Simulation summary

Task: estimate the DFT-PBE result for CsIO₃ (space group R3m).
Answer: lattice constant a 6.737 Å and c-axis lattice parameter 8.459 Å
Measurements on CsIO3 (R3m) find a = 6.605, c = 8.087 Å (296 K, diffraction).

Task: estimate the DFT-PBE result for Bi₄Ge₃O₁₂ (space group I-43d).
Answer: lattice constant a 10.702 Å
As measured, it has a = 10.52 Å.

Q: What does revPBE+D3 give for rock-salt HK?
A: The lattice constant a is 5.614 Å.
Experiment gives HK (Fm-3m) a = 5.71 Å (rock salt).

Task: estimate the DFT (r2SCAN) result for GdRh (space group Pm-3m).
Answer: lattice constant a 3.456 Å
When it is measured, a = 3.435 Å (CsCl type, 298 K).

Task: estimate the revPBE+D3 result for ZnMn2O4 (space group I41/amd).
Answer: lattice constant a 5.716 Å and c-axis lattice parameter 9.374 Å
When it is measured, a = 8.077 Å (tetragonally distorted spinel).

Task: estimate the BEEF-vdW result for CsCl-type RuTi.
Answer: lattice constant a 3.087 Å
In experiments on it, a = 3.06 Å.

Task: estimate the PBE+D3 result for B2 GaRu.
Answer: lattice constant a 2.998 Å
When GaRu (Pm-3m) is measured, a = 3.01 Å (diffraction).

Task: estimate the rev-vdW-DF2 result for GdIr2 (space group Fd-3m).
Answer: lattice constant a 7.569 Å
In experiments on GdIr2 (Fd-3m), a = 7.55 Å (C15 Cu2Mg type).

Q: What does revTPSS give for InKSe₂ (space group C2/c)?
A: The lattice constant a is 11.548 Å, the length of lattice vector b is 11.562 Å, the c-axis lattice parameter is 15.846 Å and the β is 100.43 degrees.

Task: estimate the r2SCAN+rVV10 result for cubic SiV₃.
Answer: lattice constant a 4.668 Å
When SiV3 (Pm-3n) is measured, a = 4.712 Å.

Task: estimate the PBE+U result for sulvanite Cu3VS4 (space group P-43m).
Answer: lattice constant a 5.445 Å
When it is measured, a = 5.38 Å (H2_4, diffraction).

Task: estimate the optB86b-vdW result for P-phase NaNbO₃.
Answer: lattice constant a 5.512 Å, length of lattice vector b 5.583 Å and c-axis lattice parameter 15.509 Å
Experiment gives NaNbO3 (Pbcm) a = 3.915 Å (perovskite, on the paper's own axes).

Task: estimate the HSE06+D3 result for Ba2InSbSe5 (space group Cmc21).
Answer: lattice constant a 4.241 Å, length of lattice vector b 18.732 Å and c-axis lattice parameter 12.947 Å
In the lab, it shows a = 4.305, b = 18.968, c = 13.034 Å (153 K, X-ray diffraction, on the paper's own axes).

Task: estimate the DFT-PBEsol result for BiIO₄ (space group Pca2₁).
Answer: lattice constant a 5.596 Å, length of lattice vector b 11.028 Å and c-axis lattice parameter 5.685 Å
Experimentally, it has a = 5.658, b = 11.039, c = 5.748 Å (296 K, diffraction, on the paper's own axes).

Q: What does r2SCAN0 give for fluorite EuF₂?
A: The lattice constant a is 5.813 Å.
Experimentally, EuF2 (Fm-3m) has a = 5.808 Å (fluorite type (C1)).

Task: estimate the DFT (r2SCAN) result for 1T-S₂Ti (space group P-3m1).
Answer: lattice constant a 3.426 Å and c-axis lattice parameter 5.964 Å
Measurements on it find a = 3.407, c = 5.701 Å (hexagonal).

Q: What does r2SCAN-L give for Ni₃S₄ (space group Fd-3m)?
A: The lattice constant a is 9.450 Å.
In experiments on it, a = 9.489 Å (spinel).

Q: What does B3LYP give for GeLi₂Zn (space group F-43m)?
A: The lattice constant a is 6.192 Å.
In experiments on it, a = 6.123 Å (cubic, single crystal, 298 K, single-crystal X-ray diffraction).

Task: estimate the BEEF-vdW result for AuHf (space group P4/nmm).
Answer: lattice constant a 3.517 Å and c-axis lattice parameter 6.423 Å
In the lab, AuHf (P4/nmm) shows a = 3.46 Å (TiCu type (B11)).

Q: What does revPBE give for I₅Nb (space group P-1) (remark: it relaxed far from the starting structure)?
A: The lattice constant a is 9.562 Å, the length of lattice vector b is 10.896 Å, the c-axis lattice parameter is 12.349 Å, the lattice angle α is 113.45 degrees, the β is 82.77 degrees and the unit cell angle ∠(a, b) is 120.74 degrees.
When it is measured, a = 7.591, b = 10.322, c = 6.977 Å (X-ray diffraction, on the paper's own axes).

Q: What does vdW-DF-cx give for kesterite Cu₂S₄SnZn?
A: The lattice constant a is 5.399 Å and the c-axis lattice parameter is 10.799 Å.
When Cu2S4SnZn (I-4) is measured, a = 5.43, c = 10.81 Å (tetragonal).

Q: What does rVV10 give for ClF₆Na₃Sn₂ (space group R-3c)?
A: The lattice constant a is 5.726 Å and the c-axis lattice parameter is 43.372 Å.
Experimentally, it has a = 5.741, c = 43.503 Å (296 K, X-ray diffraction).

Task: estimate the RPBE result for Sn2P2Se6 (space group P21/c) (remark: it relaxed far from the starting structure).
Answer: lattice constant a 7.394 Å, length of lattice vector b 9.135 Å, c-axis lattice parameter 14.645 Å and β 110.39 degrees
In experiments on it, a = 6.81, b = 7.679, c = 11.706 Å (diffraction structure determination, on the paper's own axes).

Task: estimate the DFT-PBEsol result for KO₃V (space group Pbcm).
Answer: lattice constant a 5.175 Å, length of lattice vector b 10.643 Å and c-axis lattice parameter 5.669 Å
In the lab, it shows a = 5.176, b = 10.794, c = 5.68 Å (diffraction, on the paper's own axes).

Q: What does HSEsol give for skutterudite EuOs₄Sb₁₂?
A: The lattice constant a is 9.247 Å.
Experimentally, it has a = 9.325 Å (single crystal, 296 K, single-crystal X-ray diffraction).

Task: estimate the r2SCAN+D3 result for Br₂Zn (space group I4₁/acd).
Answer: lattice constant a 11.289 Å and c-axis lattice parameter 21.822 Å
Measurements on it find a = 11.389, c = 21.773 Å (diffraction).

Q: What does PBE+D3 give for NaTl-type InLi?
A: The lattice constant a is 6.750 Å.
Measurements on InLi (Fd-3m) find a = 6.793 Å (NaTl type, 300 K).

Task: estimate the PBE+U result for alpha-O₅V₂.
Answer: lattice constant a 3.589 Å, length of lattice vector b 11.455 Å and c-axis lattice parameter 4.924 Å
Experiment gives it a = 11.52 Å (oP14, on the paper's own axes).

Task: estimate the HSEsol result for ZrSnS3 (space group Pnma).
Answer: lattice constant a 9.245 Å, length of lattice vector b 3.697 Å and c-axis lattice parameter 13.807 Å
Experiment gives it a = 9.188, b = 3.717, c = 13.839 Å (diffraction, on the paper's own axes).

Task: estimate the vdW-DF3-opt2 result for Ir₂La (space group Fd-3m).
Answer: lattice constant a 7.686 Å
As measured, it has a = 7.694 Å (single crystal, single-crystal X-ray diffraction).

Q: What does vdW-DF-cx give for CsDyTe₃Zn (space group Cmcm)?
A: The lattice constant a is 4.346 Å, the length of lattice vector b is 16.693 Å and the c-axis lattice parameter is 11.525 Å.
In experiments on it, a = 4.384, b = 16.709, c = 11.619 Å (153 K, diffraction, on the paper's own axes).

Q: What does PBE+D3 give for C14 ScMn2 (space group P63/mmc)?
A: The lattice constant a is 4.830 Å and the c-axis lattice parameter is 8.058 Å.
Measurements on it find a = 5.033, c = 8.278 Å (MgZn2 type (C14)).